{"formula": "W3Mo3Pt2", "sg": "P-4m2", "case": "-1.2% biaxial strain in the (001) plane", "xc": "DFT (r2SCAN)", "N(E) within ~0.2 eV of EF [states/eV per atom]": 0.750, "energy relative to the unstrained structure [meV/atom]": 4.132, "mean in-plane stress (negative in compression) [GPa]": -3.291}
{"formula": "LiSbO₂", "sg": "#11", "xc": "r²SCAN+D3(BJ)", "ΔEf [eV per atom]": -1.79}
{"formula": "ordered Sn₀.₅Ge₀.₂₅Si₀.₂₅", "sg": "#160", "xc": "hybrid DFT (HSE06)", "computed VBM–CBM gap [eV]": 0.00}
{"formula": "Lu₂ScInN", "sg": "#123", "xc": "PET-OMat-S (machine-learned potential)", "single-crystal elastic constant C44 [GPa]": 80.92, "polycrystalline Poisson's ratio ν (Hill average)": 0.194, "polycrystalline longitudinal sound velocity [km s⁻¹]": 4.710, "polycrystalline transverse sound velocity [km s⁻¹]": 2.903, "Debye temperature from elastic wave velocities [K]": 353.1}
{"formula": "ordered La₃Ga₀.₇₅Al₀.₂₅", "sg": "#123", "xc": "DFT (LDA)", "computed VBM–CBM gap [eV]": 0.00}
{"formula": "Li₂RhGa", "sg": "#216", "xc": "HSE12s", "V/N [Å3/atom]": 13.0, "lab value": "volume 13.72 Å³/atom (diffraction)"}
{"formula": "TbCo₄Au", "sg": "#216", "xc": "PET-OMat-S (machine-learned potential)", "V/N [Å3/atom]": 14.4}
{"formula": "Hf₂ZrSiO₈", "sg": "#111", "xc": "GAM", "median of the energy distribution of optical transitions [eV]": 8.550}
{"formula": "CsBiTe₂", "sg": "#160", "xc": "DFT (r2SCAN)", "shear modulus (VRH average) [GPa]": 14.05, "Young's modulus (Voigt–Reuss–Hill average) [GPa]": 35.76, "single-crystal elastic constant C11 [GPa]": 42.14, "single-crystal elastic constant C12 [GPa]": 16.78, "single-crystal elastic constant C13 [GPa]": 17.71}
{"formula": "Ti₅WRe₄", "sg": "#123", "case": "pressure: 4 GPa", "xc": "hybrid DFT (HSE06)", "single-crystal elastic constant C33 [GPa]": 300.6, "single-crystal elastic constant C44 [GPa]": 41.74, "polycrystalline Poisson's ratio ν (Hill average)": 0.405, "polycrystalline longitudinal sound velocity [km s⁻¹]": 4.921, "polycrystalline transverse sound velocity [km s⁻¹]": 1.963, "Debye temperature from elastic wave velocities [K]": 269.8}
{"formula": "Co₇Ni₂", "sg": "#162", "xc": "DFT (r2SCAN)", "single-crystal elastic constant C13 [GPa]": 113.4, "single-crystal elastic constant C33 [GPa]": 425.0, "single-crystal elastic constant C44 [GPa]": 84.67, "highest spin moment of any atom [μB]": 2.010, "polycrystalline Poisson's ratio ν (Hill average)": 0.304, "polycrystalline longitudinal sound velocity [km s⁻¹]": 6.175}
{"formula": "Al2NbVO8", "sg": "Pmma", "case": "+2.4% biaxial strain in the (001) plane", "xc": "DFT (r2SCAN)", "V/N [Å3/atom]": 11.6}